Simulation summary

At the PBEsol+U level, delafossite ScCuO2 in R-3m (+1.5% biaxial strain in the (0001) plane) shows an average volume per atom of 13 Å^3/atom. Measurements on unstrained ScCuO2 (R-3m) find a volume of 12.75 Å³/atom (diffraction).